Calculations on CoSb2-type IrN₂ (+2.4% (010) biaxial strain) with CHGNet 0.3.0 (machine-learned potential) (remark: doubtful) yield a frequency of the lowest Γ-point optical mode (negative values denote imaginary frequencies) of 81.36 cm^-1.

Calculations on triclinic K₃ZnF₆ (#2) (+3% (001) biaxial strain) with DFT-r2SCAN yield a frequency of the lowest Γ-point optical mode (negative values denote imaginary frequencies) of 36.02 cm^-1.

With DFT-PBEsol, we obtain for Ca3Sn (Pm-3m) a frequency of the lowest Γ-point optical mode (negative values denote imaginary frequencies) of 96.19 cm^-1.

Calculations on trigonal NaInHfF₆ (#149) with DFT-PBEsol yield a frequency of the lowest Γ-point optical mode (negative values denote imaginary frequencies) of 50.29 cm^-1, a mean electronic dielectric constant ε∞ of 2.405, a n∞ (orientational average) of 1.551 and a signed birefringence (nε − nω) of 0.017.

Calculations on trigonal CsK₂F₃ (#164) with DFT-HSE06 yield a frequency of the lowest Γ-point optical mode (negative values denote imaginary frequencies) of 57.46 cm^-1.

With DFT-PBEsol, we obtain for tetragonal Ca₂PtNiGe₂ (#115) a frequency of the lowest Γ-point optical mode (negative values denote imaginary frequencies) of 68.12 cm^-1.

With DFT-PBEsol, we obtain for orthorhombic Ca₂RhNiZn (#44) a frequency of the lowest Γ-point optical mode (negative values denote imaginary frequencies) of 111.4 cm^-1.

With SevenNet-0 (machine-learned potential), we obtain for Pd3RuSi8 (Pm-3m) a frequency of the lowest Γ-point optical mode (negative values denote imaginary frequencies) of -30.08 cm^-1.

With PET-OMAD-S (machine-learned potential), we obtain for tetragonal AlPSe₄ (#82) a frequency of the lowest Γ-point optical mode (negative values denote imaginary frequencies) of 56.65 cm^-1.

Calculations on tetragonal Ba₄MgCd (#123) with SevenNet-0 (machine-learned potential) yield a frequency of the lowest Γ-point optical mode (negative values denote imaginary frequencies) of 14.75 cm^-1.

With DFT-r2SCAN, we obtain for zircon-type HfSiO₄ (+1% (100) biaxial strain) a frequency of the lowest Γ-point optical mode (negative values denote imaginary frequencies) of 146.3 cm^-1, a mean phonon thermal conductivity κph at a temperature of 300 K of 17.10 W/(m·K), an in-plane (⊥ c) lattice thermal conductivity at room temperature of 16.74 W/(m·K), a c-axis κ_lat at room temperature of 17.81 W/(m·K) and a directionally averaged lattice thermal conductivity at room temperature without isotope scattering of 17.21 W/(m·K). In the lab, unstrained HfSiO4 (I41/amd) shows a thermal conductivity of 13.3 W/(m K) (polycrystal, 97.6% dense, 303 K, laser flash and hot disk) and a thermal conductivity of 11 W/(m K) (polycrystal, 295 K).

Calculations on Ga3NPSb (P3m1) (+2.25% shear strain between [0001] and [11-20]) with DFT-PBEsol yield a frequency of the lowest Γ-point optical mode (negative values denote imaginary frequencies) of 44.12 cm^-1.

With PET-OMat-S (machine-learned potential), we obtain for tetragonal HfTiRh₆ (#123) a frequency of the lowest Γ-point optical mode (negative values denote imaginary frequencies) of 113.3 cm^-1.

With DFT-r2SCAN, we obtain for Zr2Ga (P63/mmc) a frequency of the lowest Γ-point optical mode (negative values denote imaginary frequencies) of 103.3 cm^-1, a phonon-limited basal-plane resistivity at room temperature of 87.50 uOhm cm, a phonon-limited electrical resistivity ρc at room temperature of 38.08 uOhm cm, an electron-phonon coupling parameter of 0.902 and an electronic MFP λe (T = 300 K) of 2.142 nm.

With DFT-PBEsol, we obtain for orthorhombic RhGaS (#31) (-1% uniaxial deformation along [010]) a frequency of the lowest Γ-point optical mode (negative values denote imaginary frequencies) of 85.14 cm^-1.

With SOGGA, we obtain for AlB2-type CrB₂ (+2.25% (112̄0) biaxial strain, out-of-plane dimension fixed) a frequency of the lowest Γ-point optical mode (negative values denote imaginary frequencies) of 399.6 cm^-1.